crystal, space group, system, observed, theory, remark, result
SnC₂N₂S₂, P-1, -, -, r2SCAN+rVV10, -, electron band mass 1.35 m0
Ba₆NiAu, P-31c, strained +2.25% in shear between [1-100] and [0001], -, HSE06 hybrid DFT, -, DOS within ~0.4 eV of E_F 0.763 states/eV per atom; E(ε) − E(0) 0.593 meV atom⁻¹; τ_shear 0.164 GPa
vanadium tetraphosphide, C2/c, -, -, HSE06 hybrid DFT, -, DOS within ~0.2 eV of E_F 0.286 states/eV per atom
RhCoNi₂Ag₂, Cm, -, -, r2SCAN meta-GGA, doubtful: it relaxed to a cell whose proportions differ from the given one's by over 8%, calculated band gap 0.00 eV
C₃₂H₃₄N₂O₂S₂, P-1, at a pressure of 1.5 GPa, -, r2SCAN+rVV10, -, calculated minimum direct energy gap 1.063 eV
RbK₄CuAs₂, R-3m, keeping the RbK₄CuSb₂ lattice, -, AK13, doubtful, hole eff. mass (directional harmonic avg.) 3.723 m0
Ti₂CoNi₂Si₄, P-3m1, -, -, r2SCAN meta-GGA, -, elastic constant C33 228.3 GPa; elastic constant C44 43.13 GPa; Hill-averaged Poisson ratio 0.354; longitudinal wave velocity of the polycrystalline aggregate 6.816 km/s; transverse wave speed c_T in a polycrystalline solid 3.236 km/s; θ_D^el 451.9 K
ordered Ta₁.₅Nb₀.₅O₅, Cm, -, -, HSE06 hybrid DFT, -, calculated minimum direct energy gap 3.309 eV
Cd2AlIn3S8, R-3m, -, -, DFT (PBEsol), -, lowest ω_opt(Γ) (< 0 if imaginary) 50.55 cm⁻¹; average electronic part of the relative permittivity 7.182; direction-averaged n(0) 2.680
HfBi, P213, -, -, DFT (PBEsol), -, DOS within ~0.2 eV of E_F 0.454 states/eV per atom; arithmetic mean of the Voigt and Reuss shear moduli 46.39 GPa; E_Hill 121.3 GPa; elastic constant C11 196.7 GPa; elastic constant C12 59.33 GPa; elastic constant C44 35.49 GPa
Sn₃Se₄Te₂, P3m1, at a pressure of 3 GPa, -, HSE06+D3(BJ), -, DOS within ~0.2 eV of E_F 0.325 states/eV per atom
tellurium dioxide, P4₂/mbc, -, -, HSE06+BSE, -, 50th-percentile optical transition energy 6.167 eV
YNi4B, P6/mmm, at 7.5 GPa, -, r2SCAN+rVV10, -, DOS within ~0.4 eV of E_F 0.528 states/eV per atom
La2AgPtGa4Al8, I4/mmm, -, -, vdW-DF3-opt1, -, DOS within ~0.4 eV of E_F 0.257 states/eV per atom
ordered Sn₀.₇₅Ge₀.₂₅Te, P2/c, "under uniaxial strain of +3% in the [001] direction, other dimensions fixed", -, r2SCAN meta-GGA, -, 50th-percentile optical transition energy 1.626 eV; E(ε) − E(0) 6.185 meV atom⁻¹; uniaxial stress σ (positive in tension) 2.133 GPa
MgAl2GeO6, R3, -, -, MACE-MPA-0 (machine-learned potential), -, K_0 199 GPa
Ti₂TaVN₂, P4mm, -, -, r2SCAN meta-GGA, -, formation energy per atom -1.29 eV atom⁻¹
RbAuS₂, Cmcm, -, -, DFT (PBEsol), -, hole eff. mass (directional harmonic avg.) 1.116 m0
C₁₂H₉NOS₂, P2₁/c, at a pressure of 1 GPa, "C12H9NOS2 (P21/c) at ambient pressure: volume = 11.04 Å³/atom (100 K, diffraction)", HSE06+D3, -, cell volume per atom 10.3 Å³ per atom
C₈H₂₀Cu₂I₂N₄S₄, P-1, +1.5% isotropic strain within the (010) plane, -, DSH+SOC, -, calculated minimum direct energy gap 4.951 eV
C₁₀H₂₄Cu₂N₄O₈, P-1, at a pressure of 2 GPa, -, r2SCAN+D4, not the ground state, maximum site-projected spin moment 0.641 μ_B
In₄ZrTe₄, P-1, "under uniaxial strain of +2% in the [001] direction, other dimensions fixed", -, HSE06 hybrid DFT, -, calculated band gap 0.00 eV
NiVO₄, C2/m, "under uniaxial strain of +3% in the [010] direction, other dimensions fixed", -, r2SCAN meta-GGA, -, mean NN distance 1.767 Å; minimum first-shell coordination distance d_min of V 1.624 Å; largest V–ligand distance in the first coordination shell 1.700 Å
MgZnO2, C2/m, -3% biaxial strain in the (001) plane, "Mg0.5Zn0.5O (alloy): band gap = 4.5 eV (film, metastable solid solution)", HSE06 hybrid DFT, -, calculated band gap 4.18 eV